DFT results

DFT-r2SCAN run on monoclinic Sr23CoNb4O32 [Cm, no. 8] finished: shear modulus = 51 GPa, Young's modulus = 128 GPa
DFT-r2SCAN run on orthorhombic CaNiAl2 [Cmcm, no. 63] finished: net magnetic moment = 0.00 μB/atom
DFT-r2SCAN run on tetragonal KNb4O6 [P4/mmm, no. 123] finished: net magnetic moment = 0.00 μB/atom
DFT-r2SCAN run on orthorhombic LuNi [Pnma, no. 62] finished: formation energy = -0.45 eV/atom; vs measured: formation enthalpy = -94.59 kJ/mol (powder, high-temperature direct synthesis calorimetry)
DFT-r2SCAN run on perovskite strontium cerate, (121) surface finished: surface energy = 0.93 J/m2
DFT-HSE06 run on orthorhombic LiAg3O2 [Ibam, no. 72] finished: net magnetic moment = 0.00 μB/atom
r2SCAN+U run on triclinic BaV13O18 [P1, no. 1] finished: density = 5.22 g/cm³, energy above competing phases = 2 meV/atom
DFT-HSE06 run on orthorhombic Gd2SnSe5 [Pbam, no. 55] finished: calculated band gap = 0.07 eV; vs measured: Gd2SnSe5 (phase not stated): optical gap = 1.7 eV
PBE0, of the electrons alone, at long wavelengths run on triclinic ordered Ba0.75Sr0.25La2F8 [P1, no. 1] finished: refractive index = 1.590, birefringence = 0.011
r2SCAN+rVV10 run on orthorhombic BaSc2Te4 [Pnma, no. 62], (100) surface finished: surface energy = 0.56 J/m2
DFT-r2SCAN run on Ruddlesden–Popper Sr3Ti2O7 [I4/mmm], no spin finished: density = 5.04 g/cm³, cohesive energy = 6.28 eV/atom
DFT-r2SCAN run on cubic Tl3VSe4 [I-43m, no. 217] finished: bulk modulus = 24 GPa
vdW-DF3-opt2 run on rhombohedral Bi3InTe4 [R-3m, no. 166] finished: volume = 33.5 Å³/atom
DFT-r2SCAN run on orthorhombic NaPt3O6 [Cmmm, no. 65] finished: formation energy = -0.86 eV/atom
DFT-r2SCAN run on tetragonal Ca7Sb3O2 [I4/mmm, no. 139] finished: formation energy = -1.85 eV/atom
DFT-r2SCAN run on triclinic La5Mn5O16 [P1, no. 1], (-112) surface finished: surface energy = 1.23 J/m2